DFT results

Formula  Space group  Theory  Result  measured
scheelite-type scandium vanadate  -  HISS  theoretical bandgap 4.95 eV  ScVO4 (I41/amd): optical gap = 3.49 eV (77 K, lowest band of the luminescence excitation spectrum)
Pb2GeSn  R-3m  hybrid DFT (HSE06)  near-Fermi-level density of states (DOS, window half-width ≈ 0.2 eV) 0.136 states/eV per atom  -